DFT results

PBE+U gives K₂V₉O₁₉ (C2/m) a magnetization M of 0.3 μB per atom.
HSE06@PBE predicts that B3 silver chloride (uniaxial strain ε = +1% along [110]) has a theoretical band gap of 2.7 eV. Experiment gives unstrained AgCl (Fm-3m) a band gap of 3.2 eV (298 K).
LDA predicts that Mg3CdZn2O6 (Cm) has an average electron effective mass of 0.24 m₀.
PBE+D3 predicts that In₂GaAl₂Sb₅ (R3m) (remark: without LO-TO splitting) has a maximum zone-center phonon frequency (no LO-TO splitting) of 319 cm-1.
SevenNet-l3i5 (machine-learned potential) gives SrRuSe₃ (Pm-3m) (remark: without LO-TO splitting) a maximum zone-center phonon frequency (no LO-TO splitting) of 176 cm-1.
PET-OMat-S (machine-learned potential) gives YScInN₃ (P3m1) a heat of formation of -1.1 eV per atom.
GGA-PBE predicts that cubic perovskite LaNiO₃ (remark: doubtful: it includes the strain energy of another functional's geometry) has a heat of formation of -2.1 eV per atom.
SevenNet-0 (machine-learned potential) gives SiGe (P1) (pressurized to 2.5 GPa) (remark: doubtful; without LO-TO splitting) a maximum zone-center phonon frequency (no LO-TO splitting) of 370 cm-1. Measurements on Si0.5Ge0.5 (diamond-type random alloy, Fd-3m) find a highest zone-centre phonon of 490 cm⁻¹ (film, 300 K, Raman scattering).
GGA-PBEsol gives Ni₄GaAl₇ (R3m) a volume per atom of 15 Å³/atom.
MS2 gives CaMg₂Sb₂ (P-3m1) (+0.75% (0001) biaxial strain) an E_strain of 0.867 meV atom⁻¹ and a ⟨σ_∥⟩ (tension positive) of 0.687 GPa.
MACE-MPA-0 (machine-learned potential) gives Pt3Pd5 (Cmm2) (+2% biaxial strain in the (001) plane, other dimensions held) an E_strain of 15.31 meV atom⁻¹ and a ⟨σ_∥⟩ (tension positive) of 7.489 GPa.
PBE+D3(BJ) gives Cu2CdGeO4 (P-3m1) a volume per atom of 12 Å³/atom.
GGA-PBEsol predicts that RhPt (R-3m) has a DOS near E_F (about ±0.2 eV) of 1.679 states/eV per atom and a ⟨v_F⟩ of 4.362 10⁵ m/s.
SevenNet-0 (machine-learned potential) predicts that Au₃Ag₂In₂Sn₂ (Imm2) (-2.25% (100) biaxial strain) has an E_strain of 2.597 meV atom⁻¹ and a ⟨σ_∥⟩ (tension positive) of -0.832 GPa.
GGA-PBE gives cubic cadmium sulfide (F-43m) (+1.5% (111) biaxial strain, out-of-plane dimension fixed) (remark: doubtful) a static dielectric constant of 11. As measured, unstrained CdS (P63mc) has a static permittivity of 9.53 (single crystal, SAW substrate).
GGA-PBE predicts that HgZnPt2F12 (P-1) has a calculated density of 6.439 g/cm^3, an avg. NN distance r_NN of 1.989 angstrom, a lattice parameter a of 5.153 angstrom, a b of 5.572 angstrom, a c-axis length of 9.332 angstrom and a ⟨d⟩ from the Hg site to its 6 NNs of 2.339 angstrom.
vdW-DF gives AlB₃N₄ (P-6m2) a theoretical direct band gap of 2.478 eV.
GGA-PBEsol gives NbPtSi₂ (P2₁/m) (pressurized to 6 GPa) a DOS near E_F (about ±0.2 eV) of 0.415 states/eV per atom.
GGA-PBEsol gives Nb₂AsP (Cm) a volume per atom of 16 Å³/atom.
r²SCAN predicts that CdZnO₂ (R3m) has a theoretical direct band gap of 0.371 eV.
PET-OMAD-S (machine-learned potential) predicts that ZrAlC2 (P4/mmm) has a heat of formation of 0.0 eV per atom.
MACE-MPA-0 (machine-learned potential) predicts that MgSnSTe (P4/mmm) has a bulk modulus B of 46 GPa.
GGA-PBEsol gives PbSb2Te4 (I-4m2) a volume per atom of 33 Å³/atom.
GGA-PBE gives cubic CaTiO3 (Pm-3m) (started as Pm-3m) a total-energy difference E − E_Cmcm of 53.07 meV atom⁻¹.